DFT results

Experiment gives unstrained CuGaS2 (chalcopyrite, I-42d) a band gap of 2.4 eV. optB88-vdW+U gives chalcopyrite copper gallium sulfide (+1.5% biaxial strain in the (001) plane, other dimensions held) a calculated electronic band gap of 1.22 eV.
LDA gives C2 Sb1 Sc4 Te1 (P6̄m2, No. 187) a calculated electronic band gap of 0.00 eV.
HSE06 predicts that LaPbSbO6 (P312) (at 10 GPa) has a calculated electronic band gap of 4.01 eV.
HSE06 gives tetragonal BaO2 (I4/mmm) (-2% uniaxial strain along [100]) a calculated electronic band gap of 3.90 eV.
HISS predicts that Ga4Al2SbAs5 (C2) has a calculated electronic band gap of 0.00 eV.
HSE06 gives Pb3S2Se (Cmcm) a calculated electronic band gap of 0.83 eV.
RS-DDH gives C1 S14 (R3̄m, No. 166) (at 3 GPa) a calculated electronic band gap of 3.67 eV.
HSE06 predicts that Ta1 Zn3 Zr4 (P4/mmm, No. 123) has a calculated electronic band gap of 0.00 eV.
r2SCAN gives In3 Ir2 Mg3 Pt1 (P6̄2m, No. 189) a calculated electronic band gap of 0.00 eV.
When unstrained SnS (orthorhombic, Pnma) is measured, the band gap is 1.09 eV (300 K). HSE06 predicts that α-SnS (Pnma) (-1.2% biaxial strain in the (010) plane) has a calculated electronic band gap of 1.34 eV.
HSE06 gives F8 Mg1 Y2 (C2/m, No. 12) (+3% uniaxial strain along [010], other dimensions held) a calculated electronic band gap of 9.47 eV.
Experiment gives PdIn (B2, Pm-3m) a band gap of 0 eV (a metal, no gap). HSE06 predicts that PdIn (P63/mmc) has a calculated electronic band gap of 0.00 eV.
HISS gives Be1 Hg3 S4 (I4̄2m, No. 121) (+0.5% biaxial strain in the (001) plane) a calculated electronic band gap of 1.86 eV.
PBEsol+DMFT gives inverse Heusler Fe₂CoSi (F4̄3m, No. 216) (+1.5% biaxial strain in the (001) plane, other dimensions held) a calculated electronic band gap of 0.00 eV.
rev-vdW-DF2 predicts that S1 Te1 W1 (R3m, No. 160) (at 1 GPa) has a calculated electronic band gap of 0.55 eV.
HISS+SOC predicts that Hf2 Pt2 Se7 Te1 (P3m1, No. 156) has a calculated electronic band gap of 0.37 eV.
HSE06 predicts that Mo1 Zr5 (C2/m, No. 12) (+2.4% biaxial strain in the (001) plane) has a calculated electronic band gap of 0.00 eV.
PBE0 predicts that Ag3 Br3 I1 Na1 (P4/mmm, No. 123) has a calculated electronic band gap of 2.48 eV.
In experiments on C2 Cu1 N2 S2 (P-1), the optical gap is 1.3 eV (give or take 0.1, at an unstated temperature, by diffuse reflectance, on a powder). HSE06+D3(BJ) gives C2 Cu1 N2 S2 (P2₁/c, No. 14) a calculated electronic band gap of 1.90 eV.
GW (G0W0 from HSE06) predicts that C4 S6 (P2₁/c, No. 14) has a calculated electronic band gap of 3.18 eV.
DSH gives F6 Ga1 Ge1 Tl1 (P3, No. 143) (on the lattice of TlSnGaF6) a calculated electronic band gap of 7.62 eV.
HSE06 gives Ba1 Bi2 Sr2 (P3̄m1, No. 164) (on the lattice of BaSr2Sb2) (remark: doubtful: two programs disagree under PBEsol) a calculated electronic band gap of 1.51 eV.
LDA predicts that Br1 Co1 O6 Sr1 (P312, No. 149) (-1% uniaxial strain along [0001]) has a calculated electronic band gap of 0.84 eV.
HSE12 predicts that ZrCu2Hg (Fm-3m) (on the lattice of ZrCu2Zn) has a calculated electronic band gap of 0.00 eV.
In the lab, MgGeN2 (Pna21) shows a band gap of 4.28 eV (film, optical transmittance). HSE06 predicts that MgGeN2 (R3m) has a calculated electronic band gap of 1.52 eV.
HISS predicts that Sc2Au2ZnCu (I4/mmm) has a calculated electronic band gap of 0.00 eV.
Measurements on Nb2O5 (U3O8 type) find a band gap of 3.3 eV. DD-r2SCANH predicts that Nb2O5 (Pmmn) has a calculated electronic band gap of 4.45 eV.
LDA gives C1 Ge3 Pb4 (P3m1, No. 156) a calculated electronic band gap of 0.00 eV.
PBE0+SOC gives Al3 B2 Sb5 (R3m, No. 160) a calculated electronic band gap of 0.70 eV.
LDA gives In2 O3 S3 Si2 (P1, No. 1) a calculated electronic band gap of 1.53 eV.
PBEsol+D3(BJ) predicts that Ag4 Cs1 K1 Rb2 S4 (C2/m, No. 12) (+2% biaxial strain in the (100) plane) has a calculated electronic band gap of 0.26 eV.
QSGW gives As1 Bi1 Ca1 O6 (P312, No. 149) a calculated electronic band gap of 4.63 eV.